cubic LiHfPtGa [F-43m] by DD-RSH-CAM → computed minimum direct energy gap 2.320 eV
rhombohedral InGa$_{3}$P$_{3}$As [R3m] by PBEsol (remark: without LO-TO splitting) → highest phonon wavenumber at q = 0 (without LO–TO splitting) 362 cm-1
trigonal TiSnSe$_{4}$ [P-3m1] by r²SCAN (remark: doubtful: it includes the strain energy of another functional's geometry) → ΔH$_{f}$ -0.83 eV atom⁻¹
rhombohedral Cd$_{4}$BeS$_{4}$Se [R3m] by HSE06 → V/N 23.9 A^3/atom
monoclinic TiTe$_{3}$ [P2$_{1}$/m], 2 GPa by r²SCAN-L → density of electronic states g(E) within roughly 0.2 eV on either side of the Fermi level 0.348 states/eV per atom
orthorhombic Ba$_{4}$ZnCd [Cmmm] by HSE12s → V/N 47.0 A^3/atom
tetragonal PtNiCu$_{2}$ [P4/mmm] by vdW-DF2 (remark: doubtful) → mean Fermi speed 2.179 10⁵ m/s
LiInTe2 [R-3m] by PET-MAD-S 1.6 (machine-learned potential) → V/N 27.1 A^3/atom
orthorhombic MgF$_{2}$ [Pbcn] by PBEsol+D3(BJ) (remark: doubtful: it includes the strain energy of another functional's geometry) → energy relative to the rutile phase 5.25 meV per atom
tetragonal CaLa$_{2}$Mg [P4/mmm] by PBEsol → θ$_{D}$ from the mean sound velocity 193.3 K
orthorhombic Cu$_{2}$ZnSiS$_{2}$Se$_{2}$ [Fmm2], -3% (001) biaxial strain by HSE06 → V/N 19.3 A^3/atom
orthorhombic In$_{2}$Ga$_{4}$PAs$_{5}$ [Pmm2] by PBEsol → V/N 23.9 A^3/atom
orthorhombic Sr$_{3}$Ga$_{4}$ [Immm] by HSE06 → θ$_{D}$ from the mean sound velocity 242.2 K
monoclinic MgPbSn$_{2}$Te$_{4}$ [P2/m], +4.5% (001) biaxial strain by r²SCAN (remark: without LO-TO splitting) → highest phonon wavenumber at q = 0 (without LO–TO splitting) 148 cm-1
triclinic Ag$_{2}$PAsO$_{6}$ [P-1] by r²SCAN → computed energy gap 1.39 eV
trigonal Zn$_{2}$LaAs$_{2}$ [P-3m1] by HSE06 → computed energy gap 0.00 eV
tetragonal NaSbTe$_{2}$ [P4mm] by B3LYP (remark: doubtful) → computed energy gap 0.74 eV [measured: NaSbTe2 (alloy, Fm-3m): band gap 0.47 eV]
orthorhombic BaMg$_{2}$SeS$_{2}$ [Immm], -3% uniaxial strain parallel to [001] by HISS → computed minimum direct energy gap 3.225 eV
InGaTe2 [I4/mcm], -1.5% uniaxial strain along [100], other dimensions held by PBEsol → softest optical mode frequency at q = 0 (negative if unstable) -45.57 cm-1
ordered In0.2Ga0.2Al0.6Sb [Imm2, #44] by r²SCAN+SOC → computed energy gap 0.76 eV
tetragonal B$_{4}$NAs$_{2}$Bi [I-4] by HSE06 → V/N 12.6 A^3/atom
orthorhombic YTeF [Cmcm] by r²SCAN → static dielectric constant ε$_{0}$ 13.3
monoclinic NaHSe [C2] by EV93 → computed minimum direct energy gap 3.303 eV
MgZnCuInS4 [I-4] by r²SCAN → lattice parameter along the a axis 5.539 Å, unit-cell parameter c 11.03 Å, density ρ 3.890 g/cm³, nearest-neighbor distance averaged over all atoms 2.357 Å, smallest first-neighbour distance of sulfur 2.318 Å, longest S–neighbour distance in the first coordination sphere 2.480 Å
tetragonal LaZnGa$_{2}$ [P4/mmm] by PBEsol → elastic tensor component C$_{13}$ 43.45 GPa, elastic tensor component C$_{33}$ 122.9 GPa, elastic tensor component C$_{44}$ 46.63 GPa, direction-averaged Drude plasma frequency 4.592 eV, unscreened plasma energy in the basal plane 4.681 eV, ω$_{p}$ ∥ c 4.409 eV
rhombohedral In$_{5}$Ga$_{2}$N$_{7}$ [R3m] by PET-OMAD-S (machine-learned potential) → softest optical mode frequency at q = 0 (negative if unstable) 40.00 cm-1, average κ$_{L}$ at 300 K 43.74 W/(m·K), κ$_{lat}$ ⊥ c at 300 K 48.70 W/(m·K), κ$_{ph}$ ∥ c at 300 K 33.83 W/(m·K), average κ$_{L}$ at 300 K (isotopically pure) 44.54 W/(m·K)
hexagonal TeAsI [P6$_{3}$mc] by LDA (remark: doubtful) → one-third of the trace of the high-frequency dielectric tensor 19.10, direction-averaged n(0) 4.370
tetragonal Ti$_{5}$Zn [P4/mmm] by PET-OMAD-S (machine-learned potential) (remark: doubtful: it relaxed to a cell whose proportions differ from the given one's by over 8%) → polycrystalline shear modulus in the Voigt-Reuss-Hill approximation 31.92 GPa, E$_{VRH}$ 86.56 GPa, elastic tensor component C$_{11}$ 149.9 GPa, elastic tensor component C$_{12}$ 56.37 GPa, elastic tensor component C$_{13}$ 87.56 GPa, elastic tensor component C$_{33}$ 141.5 GPa
monoclinic Ga$_{2}$FeAsS$_{3}$ [Cm] by SevenNet-0 (machine-learned potential) (remark: not the ground state) → softest optical mode frequency at q = 0 (negative if unstable) 53.79 cm-1
triclinic PbB$_{2}$ZrS$_{3}$O$_{3}$ [P1] by r²SCAN (remark: without LO-TO splitting) → highest phonon wavenumber at q = 0 (without LO–TO splitting) 1268 cm-1
trigonal CaCd$_{2}$Sb$_{2}$ [P-3m1], 8 GPa by M06-HF → computed energy gap 5.34 eV
rhombohedral SrMg$_{2}$Pd [R3m] by r²SCAN → bulk resistivity × MFP, basal plane 11.83 10⁻¹⁶ Ω m², ρ$_{0}$ × λ (∥ c) 18.06 10⁻¹⁶ Ω m²